{"compound": "LuF3", "space_group": "P-3m1", "system": "-3.6% uniaxial strain along [0001]", "method": "LDA", "lowest Γ-point phonon frequency excluding acoustic modes (imaginary reported as negative) [1/cm]": -41.64}
{"compound": "Co-Ni-Cu compound CoNi2Cu", "space_group": "R3m", "method": "GGA-PBEsol", "magnetization M [μ_B/atom]": 0.65}
{"compound": "germanium (Ge)", "space_group": "P63/mmc", "method": "GGA-PBEsol", "electronic density of states near the Fermi level (within about 0.2 eV) [states/eV per atom]": 0.454}
{"compound": "Al2AsSb", "space_group": "R3m", "system": "-0.8% equibiaxial strain in (0001)", "method": "PET-OMat-S+D3(BJ) (machine-learned potential)", "volume [Å3/atom]": 25.6}
{"compound": "manganese iron telluride MnFeTe2", "space_group": "P-3m1", "system": "+0.5% equibiaxial strain in (0001)", "method": "GGA-PBEsol", "cell parameter a [Å]": 4.090, "c-axis length [Å]": 5.192, "crystallographic density D_x [g/cm³]": 8.078, "nearest-neighbor distance averaged over all atoms [Å]": 2.616, "smallest first-neighbour distance of manganese [Å]": 2.596, "longest Mn bond length in the first coordination shell [Å]": 2.757}
{"compound": "RbAlPBr", "space_group": "Cc", "method": "revPBE", "remark": "doubtful", "orientationally averaged effective hole mass (harmonic average) [m_e]": 2.952}
{"compound": "lanthanum gallium selenide LaGaSe3", "space_group": "Imma", "method": "PBE+D3(BJ)", "remark": "doubtful", "electronic density of states near the Fermi level (within about 0.2 eV) [states/eV per atom]": 0.108}
{"compound": "Ge7Si", "space_group": "R3", "system": "applied [0001]–[1-100] shear of +0.75%", "method": "AM05", "electronic density of states near the Fermi level (within about 0.2 eV) [states/eV per atom]": 0.149}
{"compound": "indium aluminum nitride InAlN2", "space_group": "Cm", "system": "+1.2% equibiaxial strain in (100)", "method": "HSE06@PBE", "calculated minimum direct band gap [eV]": 2.164, "observed": "Al0.5In0.5N (alloy, wurtzite, P63mc): optical gap = 2.56 eV (film, sputtered on sapphire, degenerate n-type 10^20-10^21 cm-3, Burstein-Moss shifted)"}
{"compound": "TiSiC2", "space_group": "P3m1", "method": "GGA-PBEsol", "calculated band gap [eV]": 0.79}
{"compound": "Pb4C3Ge", "space_group": "P-4m2", "method": "r²SCAN", "E_form [eV atom⁻¹]": 1.18}
{"compound": "WMoS2Se2", "space_group": "Pm", "method": "r²SCAN+D3(BJ)", "cell parameter a [Å]": 5.608, "lattice constant b [Å]": 3.237, "c-axis length [Å]": 6.600, "crystallographic density D_x [g/cm³]": 7.253, "nearest-neighbor distance averaged over all atoms [Å]": 2.444, "β (conventional cell) [deg]": 106.4}
{"compound": "vanadium platinum nickel silicide VPt2NiSi2", "space_group": "Pmc21", "system": "in the VCo2NiSi2 lattice", "method": "GGA-PBE", "electronic density of states near the Fermi level (within about 0.4 eV) [states/eV per atom]": 0.728, "spin polarization P close to the Fermi level [%]": -1.15, "max. atomic spin moment m_s [Bohr magnetons]": 0.523}
{"compound": "lithium tantalate (LiTaO3)", "space_group": "Cmcm", "method": "AM05", "volume [Å3/atom]": 14.2, "observed": "LiTaO3 (R3c): volume = 10.57 Å³/atom (293 K, diffraction)"}
{"compound": "Ag2NiSn", "space_group": "Fm-3m", "method": "GGA-PBEsol", "volume [Å3/atom]": 16.3}
{"compound": "magnesium zinc oxide Mg3ZnO4", "space_group": "Pm-3m", "system": "applied [001]–[110] shear of +2.25%", "method": "GGA-PBEsol", "nearest-neighbor distance averaged over all atoms [Å]": 2.114, "smallest first-neighbour distance of magnesium [Å]": 2.114, "longest Mg bond length in the first coordination shell [Å]": 2.114}
{"compound": "Nb3RuCN2", "space_group": "I4mm", "system": "at 6 GPa", "method": "r²SCAN", "electronic density of states near the Fermi level (within about 0.2 eV) [states/eV per atom]": 0.517}
{"compound": "Mg-Zn-Sn compound Mg6ZnSn", "space_group": "P4/mmm", "system": "in the Mg6HgSn lattice", "method": "GGA-PBEsol", "calculated band gap [eV]": 0.00}
{"compound": "Mo4STe7", "space_group": "Cm", "method": "LDA", "remark": "doubtful: it includes the strain energy of another functional's geometry", "E_form [eV atom⁻¹]": -0.37}
{"compound": "hafnium zirconium tin oxide HfZrSnO6", "space_group": "P3m1", "system": "at 7.5 gigapascals", "method": "GGA-PBE", "relative volume variation [%]": -3.132}
{"compound": "Co2NiSi6", "space_group": "I4/mmm", "system": "+1.6% biaxial strain in the (110) plane, other dimensions held", "method": "vdW-DF2", "electronic density of states near the Fermi level (within about 0.2 eV) [states/eV per atom]": 0.301, "E(ε) − E(0) [meV per atom]": 5.335, "average in-plane stress (tensile positive) [GPa]": 3.680}
{"compound": "platinum palladium silicide PtPdSi2", "space_group": "Pmc21", "system": "[001] axis strained uniaxially by +2%", "method": "rev-vdW-DF2", "electronic density of states near the Fermi level (within about 0.2 eV) [states/eV per atom]": 0.254, "E(ε) − E(0) [meV per atom]": 3.379, "σ (uniaxial, tension positive) [GPa]": 3.370}
{"compound": "YSc6InN8", "space_group": "C2/m", "system": "+3% biaxial strain in the (001) plane", "method": "GGA-PBEsol", "volume [Å3/atom]": 12.3}
{"compound": "lithium cobalt oxide (LiCoO2)", "space_group": "P4/mmm", "method": "r²SCAN", "remark": "doubtful: it includes the strain energy of another functional's geometry", "total energy with respect to the R-3m structure [meV per atom]": 223.2}
{"compound": "CuH4VO4", "space_group": "P-1", "method": "r²SCAN+rVV10", "remark": "doubtful", "CBM effective mass [m_e]": 8.96}
{"compound": "Zn4SeTe3", "space_group": "P3m1", "method": "WC", "remark": "doubtful: it includes the strain energy of another functional's geometry", "E_form [eV atom⁻¹]": -0.43}
{"compound": "MoSiC2", "space_group": "P-4m2", "system": "(001) in-plane biaxial strain of +3%, no out-of-plane cell relaxation", "method": "LDA", "electronic density of states near the Fermi level (within about 0.2 eV) [states/eV per atom]": 0.645, "Fermi velocity averaged over the Fermi surface [10⁵ m/s]": 4.043, "E(ε) − E(0) [meV per atom]": 28.02, "average in-plane stress (tensile positive) [GPa]": 12.03}
{"compound": "tantalum niobium phosphide TaNb4P5", "space_group": "C2/m", "method": "PET-OMat-S (machine-learned potential)", "Hill shear modulus [GPa]": 49.39, "Hill-averaged Young's modulus [GPa]": 134.4, "VRH Poisson's ratio": 0.361, "speed of sound (longitudinal, polycrystalline) [km s⁻¹]": 5.659, "speed of sound (shear waves, polycrystal) [km s⁻¹]": 2.641, "elastic Debye temperature θ_D [K]": 347.1}
{"compound": "cesium rubidium tantalum oxide Cs2RbTaO8", "space_group": "I-42m", "method": "r²SCAN", "Hill shear modulus [GPa]": 11.14, "Hill-averaged Young's modulus [GPa]": 29.86, "elastic tensor component C11 [GPa]": 67.21, "elastic tensor component C12 [GPa]": 19.21, "elastic tensor component C13 [GPa]": 16.92}
{"compound": "ZnFeAsCl", "space_group": "Cm", "system": "+2.4% equibiaxial strain in (001)", "method": "PBE+D3(BJ)", "cell parameter a [Å]": 14.20, "lattice constant b [Å]": 4.132, "c-axis length [Å]": 7.068, "crystallographic density D_x [g/cm³]": 4.292, "nearest-neighbor distance averaged over all atoms [Å]": 2.401, "smallest first-neighbour distance of chlorine [Å]": 2.444}
{"compound": "copper nickel oxide Cu2NiO3", "space_group": "P42/mmc", "system": "[110] axis strained uniaxially by +2.4%", "method": "PET-MAD-S 1.6 (machine-learned potential)", "E(ε) − E(0) [meV per atom]": 0.941, "σ (uniaxial, tension positive) [GPa]": 1.203}
{"compound": "AuIn2Sb2", "space_group": "P-1", "method": "GGA-PBEsol", "cell parameter a [Å]": 6.499, "lattice constant b [Å]": 6.555, "c-axis length [Å]": 6.620, "crystallographic density D_x [g/cm³]": 9.057, "nearest-neighbor distance averaged over all atoms [Å]": 2.856, "smallest first-neighbour distance of indium [Å]": 2.854}